Simulation summary

We ran DFT-LDA on MgZn₅O₆ (P31m, no. 157) and found that its theoretical electronic band gap is 1.06 eV. When GaAl3N4 (Pm) (Pm order with 38% unlike pairs) is calculated with DFT-LDA (remark: doubtful: it includes the strain energy of another functional's geometry), the E − E(Pm order, 33% unlike pairs) is -0.784 meV per atom. We ran PBE+D3(BJ) on W₂MoReS₈ (P-6m2, no. 187) and found that its cell parameter a is 3.152 angstrom, its lattice parameter c is 24.05 angstrom, its volumetric mass density is 7.272 g/cm3 and its average nearest-neighbour interatomic distance is 2.402 angstrom. When SiGe (P-3m1) is calculated with RPBE, the theoretical direct gap Eg,dir is 0.198 eV. When AlB₇N₈ (Fmm2, no. 42) (P = 1 GPa) is calculated with GFN1-xTB (tight binding), the theoretical electronic band gap is 2.07 eV. We ran PBE+D3(BJ) on LiAuClI (Pmm2, no. 25) and found that its theoretical electronic band gap is 1.29 eV. When ordered Hf₀.₇₅Ti₀.₂₅C (P4/mmm, no. 123) is calculated with DFT-LDA, the density of states within about 0.2 eV of the Fermi energy is 0.147 states/eV per atom. We ran HSE06@PBE on CsBrF (I4/mmm) (+1.5% biaxial strain in the (001) plane, other dimensions held) and found that its theoretical direct gap Eg,dir is 3.905 eV. We ran GGA-PBEsol on orthorhombic tridymite (SiO₂) (C222₁, no. 20) and found that its atomic volume is 15.4 Å³ per atom. In experiments on it, the volume is 15.08 Å³/atom (diffraction). We ran r2SCAN+rVV10 on SrCdO₂ (P4/mmm, no. 123) (in the SrFeO₂ lattice) and found that its density of states within about 0.2 eV of the Fermi energy is 0.125 states/eV per atom. We ran r²SCAN on MoTaSi₂ (Pmm2, no. 25) (P = 2.5 GPa) and found that its atomic volume is 14.7 Å³ per atom. When PtAuSn₆Bi₂ (C2, no. 5) is calculated with MACE-MPA-0 (machine-learned potential), the arithmetic mean of the Voigt and Reuss shear moduli is 11.65 GPa, the Young's modulus E in the Hill approximation is 32.42 GPa, the VRH Poisson's ratio is 0.392, the speed of sound (longitudinal, polycrystalline) is 2.622 km s⁻¹, the transverse wave speed cT in a polycrystalline solid is 1.107 km s⁻¹ and the θD^el is 124.8 K. We ran GGA-PBE on AuCu3-type LaSn₃ and found that its direction-averaged Drude plasma frequency is 6.783 eV and its orientation-averaged ρλ product is 9.929 10⁻¹⁶ Ω m². We ran SevenNet-l3i5 (machine-learned potential) on ordered InGa₀.₅Al₀.₅Se₃ (R3, no. 146) and found that its elastic constant C44 is 6.75 GPa, its VRH Poisson's ratio is 0.404, its speed of sound (longitudinal, polycrystalline) is 3.732 km s⁻¹, its transverse wave speed cT in a polycrystalline solid is 1.498 km s⁻¹ and its θD^el is 174.6 K. We ran PET-OMAD-S (machine-learned potential) on Hf3TiAl2C2 (P-3m1) (+0.75% biaxial strain in the (0001) plane) and found that its E_strain is 1.534 meV per atom and its average in-plane stress (tensile positive) is 2.073 GPa. We ran GGA-PBE on cubic ZrO₂ and found that its atomic volume is 11.1 Å³ per atom. Experiment gives it a volume of 10.99 Å³/atom (diffraction). When ordered HfS₁.₈Se₀.₂ (P3m1, no. 156) is calculated with PBE+D3(BJ), the atomic volume is 21.8 Å³ per atom. When Co2NiSi6 (P-3m1) (-1% biaxial strain in the (0001) plane) is calculated with PET-OMat-S (machine-learned potential), the atomic volume is 12.8 Å³ per atom. We ran GGA-PBEsol on NiAuSn8 (C222) (-2.4% biaxial strain in the (100) plane) and found that its first-shell Ni bond distance (max.) is 2.707 angstrom and its lattice strain perpendicular to the (100) planes is 1.853 %. We ran GGA-PBEsol on GeSi₂ (Imm2, no. 44) and found that its lowest ω_opt(Γ) (< 0 if imaginary) is 98.15 cm^-1. When FeCo₂Ni (Pmmm, no. 47) is calculated with GGA-PBEsol, the atomic volume is 10.6 Å³ per atom. When InSb (P6₃/mmc, no. 194) is calculated with GGA-PBE, the DOS at the Fermi level is 0.532 states/eV per atom, the Fermi-surface average of vF is 8.433 10⁵ m/s and the energy relative to zinc blende is 168.0 meV per atom. When SiGa (F-43m, no. 216) is calculated with GGA-PBEsol, the atomic volume is 21.7 Å³ per atom. We ran PW91 on ordered Mg₀.₃₇₅Zn₀.₆₂₅O (Pm, no. 6) (remark: doubtful: it includes the strain energy of another functional's geometry) and found that its ΔHf is -1.93 eV/atom.